| formula | space group | system | functional | remark | result | experiment |
|---|---|---|---|---|---|---|
| hexagonal TiS | P6̄m2, hexagonal | - | RPBE | - | lattice constant a 3.296 Å; lattice constant c 3.242 Å | a = 3.287, c = 3.21 Å (powder) |
| bare monoclinic HfO2(-111) | - | reaction AlMe3 → AlMe2* + Me* (dissociative adsorption), 1.31 nm² surface cell | HSE06-D3(BJ)//r2SCAN+rVV10 | - | computed thin-slab band gap including surface states before the reaction 5.62 eV; pre-reaction HOMO level of the slab relative to E_vac -7.55 eV; slab LUMO energy relative to vacuum before the reaction step -1.94 eV; computed transition-state bandgap of the thin slab with surface states included 4.92 eV; computed HOMO–LUMO gap of the thin slab with adsorbed reaction products (including surface states) 4.29 eV | - |
| SiBr₂N(CH₃)₂(a) → SiBrN(CH₃)₂(a) + Br(a) on the Si-terminated (101̄2) face of NbSi₂ | - | - | RPBE//rev-vdW-DF2 | not checked against measurements | reaction energy for separately adsorbed reactants and products -0.36 eV | - |
| AlH₂I(a) → AlHI(a) + H(a) on the Al-terminated (110) face of Al₃Ti | - | - | harmonic transition-state theory on optB88-vdW//rev-vdW-DF2 | the same calculation in rev-vdW-DF2 missed its lab check on barriers | log10(k1/s⁻¹), forward step, T = 200 °C 9.4; log10(k1/s⁻¹), forward step, T = 300 °C 10.1; log10(k1/s⁻¹), forward step, T = 400 °C 10.6; 300 °C reverse rate constant per site at unit coverages, log10(k/s⁻¹) 10.6; log10 of the reaction probability per incident gas molecule at 300 °C 0.0 | - |
| amorphous InGaZnO_x (In/Ga/Zn molar ratio 1/3/6) | - | Zn atom (bonded to 4 O; 2.79 Å from the defect) at an O vacancy holding one H (charge -1; as H on metal; the missing O was bonded to 1 In and 2 Zn; nearest metals Zn at 1.8 Å, In at 2.1 Å, Zn at 2.8 Å, Zn at 2.8 Å and Zn at 3.0 Å) | r2SCAN | such values missed their lab check; a learned potential made the glass; it may ionize in a larger cell; metals trap two of the electrons, and in HSE06 such forms are almost never as stable as charge +1 | ⁶⁷Zn quadrupolar coupling constant C_Q 17.1 MHz; electric-field-gradient (EFG) asymmetry η 0.17 | - |
| La-doped wurtzite AlN with La on 16.7% of cation sites | - | (0001) film, +2% biaxial strain, one Al₄₀La₈N₄₈ SQS, single-domain | r2SCAN | not checked against measurements | piezoelectric stress constant e33 1.44 C/m2; piezoelectric stress constant e31 -0.45 C/m2; piezoelectric stress constant e15 -0.41 C/m2; effective piezoelectric stress coefficient e31,f of a clamped film -0.96 C/m2 | - |
| gas-phase dissociative electron attachment e⁻ + Co(EtCp) → Co⁻ + EtCp | - | - | r2SCAN-D4//ωB97X-D3(BJ) | not checked against measurements | thermochemical reaction threshold ΔE(0 K) 1.83 eV | - |
| 180° polarization domain wall with (100) as its wall plane in ferroelectric tetragonal BaTiO₃ | - | under -1.5% biaxial strain in the plane normal to the polar axis | r2SCAN+rVV10 | not checked against measurements | domain wall energy per unit area 17.3 mJ/m²; domain-wall migration barrier per unit area 77.4 mJ/m²; difference in polarization between the domains on either side of the wall 86.1 μC/cm²; expansion normal to the domain wall 1 pm; largest Bloch-like polar displacement in the wall 0.000 Å | - |
| amorphous InGaZnO4 | - | Ga atom (bonded to 4 O; to 5 O without the defect; 3.95 Å from the defect) at an O vacancy (charge +2; the missing O was bonded to 1 In, 1 Ga and 1 Zn; nearest metals In at 2.2 Å, Ga at 2.4 Å, Zn at 2.7 Å, Zn at 2.8 Å and In at 3.2 Å) | r2SCAN | not checked against measurements; a learned potential made the glass; without the cell's charged background, about 0.2 eV higher per unit of positive charge; with the core hole its sign may differ | initial-state gallium 1s core-electron binding energy minus its mean value in the film without defects -0.17 eV; initial-state Ga 1s core-level shift (CLS) from the same atom's binding energy in the pristine structure -0.17 eV | - |
| zinc-blende Ge₀.₅Si₀.₅ | F4̄3m, cubic | Rh-for-Si substitution (Rh_Si) | DD-RSH-CAM | unreliable, as a larger cell changes the relaxation energy greatly | average phonon energy for electron capture in charge state +1 30 meV | - |
| gas-phase dissociative ionization e⁻ + Mg(vinyl)Cl → MgCl⁺ + C2H3 + 2 e⁻ | - | - | B2GP-PLYP-D3(BJ)//ωB97X-D3(BJ) | not checked against measurements | thermochemical reaction threshold ΔE(0 K) 10.76 eV | - |
| cubic Y2O3 | Ia-3 | Sb on Y's site, on the 8a site with 6 O neighbours at a mean 2.28 Å, with the pure elements as reservoirs | rev-vdW-DF2 with HSE06 band edges | not checked against measurements | defect formation energy at mid-gap 6.69 eV; favoured charge state with the Fermi energy at the middle of the band gap 2 e | - |
| isolated Ru adatom on Cu(111) with 25% Ir in the top layer | - | - | r2SCAN+rVV10 | not checked against measurements; the added element's arrangement is assumed | adatom migration barrier for hopping in the most favorable direction 0.623 eV; adatom–substrate atom exchange barrier 1.156 eV | - |
| O vacancy near the amorphous SiO₂/amorphous InGaZnO₄ interface | - | 1.6 Å into the amorphous SiO2 from interface 1, total charge +2, reaction: H in the O vacancy + H on a nearby anion → the vacancy + H2 | HSE06 | one path at one site in one model; an end point may not be fully relaxed; may include a change elsewhere in the stack; more than one step, with one saddle converged; not checked against measurements | activation energy of the reverse reaction 0.20 eV | - |
| Si(100)-(2×1):H with one H on each dimer atom | - | etch step (*Si)Si(OH)3 + H2O2(g) → *Si(OH) + Si(OH)4(g) (H2O2 breaking the last Si-Si back bond; once the site has reacted with 2 H2O), surface unit cell of 1.18 nm² | r2SCAN+rVV10 | - | Si-O distance at the transition state (a bond that the reaction forms, shorter of two) 2.86 Å; Si-O distance at the transition state (a bond that the reaction forms, longer of two) 2.97 Å; O-O distance at the transition state, a bond that the reaction breaks 1.59 Å; Si-Si distance at the transition state, a bond that the reaction breaks 2.51 Å; lower bound on the imaginary-mode wavenumber of the transition state 291 1/cm | - |
| amorphous Si₃N₄ functionalized with NH₂ (4.3/nm²) and NH (4.3/nm²) | - | etch step (*N)3Si(NH2) + HF(g) → (*N)3SiF + NH3(g) (HF replacing NH2), Si center with Si-N distances of 1.72, 1.75, 1.77 and 1.77 Å before reaction, 1.72 Å bond cleaved, 1.16 nm² simulation cell | RPBE//r2SCAN+rVV10 | r2SCAN+rVV10 missed its lab check on barriers; its edge-sharing tetrahedra may be unusually reactive; one patch of a glass that a learned potential made; one site of one small amorphous model; the surface is metastable, as it has a lower form | reaction barrier measured from the adsorbed initial state 1.16 eV; saddle-point energy relative to the separated-reactant asymptote 0.52 eV; reverse activation energy relative to the adsorbed products 1.76 eV | - |
| rhombohedral LiNbO₃ | R3c, rhombohedral | LiNbO₃-type crystal, [011̄1̄] shear loading on (011̄2), cell otherwise free to relax | HSE06 on r2SCAN geometries | the same calculation in r2SCAN missed its lab check; the functionals may not fail in the same way | theoretical shear strength estimated at the r2SCAN peak-stress strain 9.49 GPa | - |
| cubic perovskite SrTiO₃ | - | Na-for-Ti substitution (Na_Ti) | HSE06 | - | highest stable defect charge state 0.00 e; minimum stable charge q_min -3 e | - |
| acid dissociation [BF₂(OH)(H₂O)] ⇌ [BF₂(OH)₂]⁻ + H⁺ in water | - | - | LC-ωPBE-D3(BJ)/SMD//B3LYP-D4 with no outer waters and a literature proton hydration energy | the same calculation in ωB97M-V/SMD missed its lab check; the method's mean absolute error on like measurements is 4.1 log units | dissociation constant (pKa, 25 °C) 0.0 | - |
| benzaldehyde adsorbed on amorphous SiO2 with 2.1 OSiMe3 and 2.1 OH per nm² | - | adsorbed without dissociation, 0.69/nm² | HSE06-D3//r2SCAN+rVV10 | not checked against measurements; one small patch, and a learned potential made the glass; the surface is metastable, as it has a lower form; at best metastable, as a reacted form is lower in r2SCAN+rVV10 | adsorption energy (negative if bound) -0.75 eV | - |
| Mo(CH2CCH2)Cp(CO)2 adsorbed on Mo(111) | - | - | RPBE//rev-vdW-DF2 | the same calculation in rev-vdW-DF2 missed its lab check | formation energy (reference phases: Mo(s), CH₄(g), H₂O(g), H₂(g)) 11.60 eV | - |
| an extra Cu atom in amorphous Ga2O3 | - | mean over cells' lowest sites | PBEsol on r2SCAN geometries | not checked against measurements; a learned potential made the glass | (+/2+) double donor level above the valence band 1.24 eV | - |
| amorphous In-Ga-Zn oxide (In:Ga:Zn = 2:2:1) | - | O atom (bonded to 2 Ga and 2 Zn; to 2 Ga and 1 Zn without the defect; 3.54 Å from the defect) at interstitial H (charge -1; as a hydroxyl; nearest metals In at 2.5 Å, Zn at 2.5 Å, In at 2.9 Å, Zn at 3.0 Å and In at 3.2 Å) | r2SCAN | such values missed their lab check; a learned potential made the glass; metals trap two of the electrons, and in HSE06 such forms are almost never as stable as charge +1; includes a lasting rearrangement of the glass; the sign means little, as η is near 1 | C_Q(¹⁷O) 1.75 MHz; electric-field-gradient (EFG) asymmetry η 0.99 | - |
| F on O's site in amorphous In-Ga-Zn oxide (In:Ga:Zn = 3:1:1) | - | at an O site originally bonded to Ga at 1.86 Å, Zn at 2.06 Å, In at 2.34 Å, In at 2.48 Å, Fermi level at the conduction band minimum, against ½F2 and ½O2 | r2SCAN | a learned potential made the glass; not checked against measurements; one site in one model; in a larger cell the conduction band may take its electrons | E^f (q = -1) 0.91 eV | - |
| gaseous PI3 | - | name: phosphorus triiodide | ωB97M-V//ωB97X-D3(BJ) | - | vertical IP 8.99 eV | - |
| gas-phase dissociative ionization e⁻ + SiCl3(OPh) → SiCl2(OPh) + Cl⁺ + 2 e⁻ | - | - | ωB97M-V//ωB97X-D3(BJ) | not checked against measurements | thermochemical reaction threshold ΔE(0 K) 17.88 eV | - |
| VS⁺ formation from gas-phase VS₂ (e⁻ + VS₂ → VS⁺ + S + 2e⁻) | - | - | ωB97M-V//ωB97X-D3(BJ) | not checked against measurements; unsure, as CCSD(T) disagrees; spin-contaminated | thermochemical reaction threshold ΔE(0 K) 11.36 eV | - |
| gaseous SiH2I | - | name: iodosilyl radical | r2SCAN-D4//ωB97X-D3(BJ) | not checked against measurements | vertical IP 8.50 eV; vertical first electron affinity 1.23 eV; adiabatic electron affinity 2.01 eV; E(neutral) − E(anion) at the anion's equilibrium geometry 2.52 eV | - |
| zinc-blende InP | F-43m | Mg on In's site, charge -1, no free-carrier scattering, 1e20 defects/cm³ | HSE06 (partly with r2SCAN force constants) + T-matrix and Boltzmann transport | the same calculation in r2SCAN missed its lab check on dopants that give free carriers; the defect's scattering is probably a little low; the change in the bonds probably reaches beyond the atoms calculated | κL (300 K, defect IFC perturbation only) 50.3 W/mK | - |
| gaseous TaCl5(AsH3) | - | name: (arsine)pentachlorotantalum | binary-encounter-Bethe (BEB) theory on Hartree-Fock orbitals with an ωB97M-V threshold | not checked against measurements; Hartree-Fock's electronic state may differ from DFT's | total electron-impact ionization cross section at 12 eV 0.262 Å²; total electron-impact ionization cross section at 15 eV 2.35 Å²; total electron-impact ionization cross section at 20 eV 8.28 Å²; total electron-impact ionization cross section at 30 eV 16.0 Å²; total electron-impact ionization cross section at 50 eV 22.1 Å²; total electron-impact ionization cross section at 70 eV 23.2 Å² | - |
| reaction Ti(N(CH3)2)(NH2)* → Ti(N(CH3)2)* + NH2* on N/Ti-terminated TiN(100) | - | - | optB88-vdW//rev-vdW-DF2 | the same calculation in rev-vdW-DF2 missed its lab check; the saddle has no imaginary mode on a rigid slab | activation energy (Ea) relative to the adsorbed reactant state 2.06 eV | - |
| OH-terminated amorphous Al₂O₃ (7.2 OH nm⁻²) | - | hexanethiol adsorbed, 1.11 nm² surface unit cell | r2SCAN+rVV10 | crowded by its periodic images; one patch of a glass that a learned potential made; the slab has a lower form | shift in the slab cell's dipole moment caused by adsorption (positive end towards vacuum counted as positive) 0.22 e Å; adsorption-energy ZPE correction 0.06 eV | - |